* Ca2BeN2 (I4/mmm): r2SCAN ρ 2.69 g cm⁻³, ΔE vs. competing phases -31 meV per atom, atomization energy per atom 4.65 eV/atom
* orthorhombic Cr1 Cu1 Sn1 Te4 (#74): r2SCAN ρ 6.35 g cm⁻³, ΔE vs. competing phases 25 meV per atom, atomization energy per atom 3.09 eV/atom, electronic density of states at the Fermi level N(E<sub>F</sub>) 0.22 per eV per atom
* tetragonal La2 O2 Te1 (#139): HSE06 V/N 22.3 Å³/atom [lab value: volume 22.26 Å³/atom (diffraction)]
* B2 CoGa (Pm-3m): r2SCAN (remark: not an altermagnet) transport spin polarization for the optimal current direction 0.00 %, maximal altermagnetic spin-splitting energy 0.00 eV, mean altermagnetic spin-splitting energy ⟨ΔE⟩ 0.000 eV
* (10-12) hexagonal B3 Ir1 surface (#194): r2SCAN surface formation energy 1.79 J/m²
* monoclinic K1 S2 Sb1 (#15): r2SCAN shear modulus G 9 GPa, elastic modulus 24 GPa
* orthorhombic Ge1 Te3 (#25): derived from r2SCAN and from the RPA on formation and cohesion (on r2SCAN's orbitals) absolute difference between the RPA and DFT formation energies 0.04 eV/atom
* triclinic B3 Na1 S5 (#1): r2SCAN+rVV10 incompressibility 31 GPa
* monoclinic Ni2 O8 Te3 (#15): r2SCAN+U+rVV10 magnetic moment 0.00 Bohr magnetons per atom
* orthorhombic GeS: HSE06 calculated smallest valence-to-conduction band separation at the same k-point 1.70 eV, calculated band gap in the presence of spin-orbit coupling 1.68 eV [lab value: smallest direct gap 1.59 eV (single crystal, 295 K, photoreflectance), band gap 1.6 eV]
* orthorhombic Cl1 F5 (#36): diffusion Monte Carlo on cohesion (with LDA's fixed nodes, against r2SCAN+rVV10) cohesive energy correction ΔE<sub>coh</sub> from diffusion quantum Monte Carlo -0.35 eV/atom
* trigonal Al6 Cu3 Fe1 (#156): r2SCAN largest atomic magnetic moment 1.17 Bohr magnetons, saturation magnetic polarisation J<sub>s</sub> 0.00 T, absolute value of the spin polarization at E<sub>F</sub> 0.00 %, energetic preference for ferromagnetism over the lowest-lying alternative ordering -22 meV per magnetic atom
* (101) alpha-ZnCl<sub>2</sub> surface: r2SCAN surface formation energy 0.29 J/m²
* orthorhombic Dy1 Ni1 Zn1 (#62): r2SCAN shear modulus G 31 GPa, elastic modulus 84 GPa
* MnCo3Si4 (R3): r2SCAN V/N 10.8 Å³/atom
* InAsS4 (I-4): AFQMC on cohesion (against r2SCAN) auxiliary-field quantum Monte Carlo correction to the cohesive energy 0.11 eV/atom
* orthorhombic Ag3 P1 Te4 (#31): the Wannier-Mott model (on r2SCAN's masses and permittivity) (remark: by the Wannier-Mott model) calculated E<sub>b</sub> of the optical-gap exciton 0.00 eV
* monoclinic O8 Ru3 Sr2 (#12): r2SCAN ρ 5.60 g cm⁻³, ΔE vs. competing phases 39 meV per atom, atomization energy per atom 5.29 eV/atom
* (10-17) rhombohedral In1 Sb1 Se2 surface (#166): r2SCAN+rVV10 vacuum work function 4.07 eV
* orthorhombic Cu3 In1 O6 (#65): r2SCAN+U ρ 6.40 g cm⁻³, ΔE vs. competing phases 112 meV per atom
* Cd4ZnSe5 (R3m): HSE06+D3 E<sub>f</sub> -0.70 eV/atom
* NiCo2S4 (C2/m): PBEsol+DMFT at 600 K with a fixed double counting, paramagnetic charge gap of the paramagnetic DMFT solution 0.0 eV, DFT+DMFT mass enhancement factor 1.63, electronic specific heat coefficient γ per formula unit from dynamical mean-field theory 16.6 mJ/(mol K²), highest DMFT-calculated instantaneous local moment along the quantization axis 1.34 Bohr magnetons, largest screened local moment along one axis from paramagnetic DMFT 0.37 Bohr magnetons [lab value: NiCo2S4 (spinel, Fd-3m): band gap 0 eV (metallic, no gap)]
* cubic perovskite RbMnF<sub>3</sub>: PBEsol+DMFT at 600 K magnetic-ion contribution to the states at the poorer edge of that gap 0.00 %
* (301) tetragonal Ge1 Mn8 surface (#139): r2SCAN surface formation energy 1.52 J/m²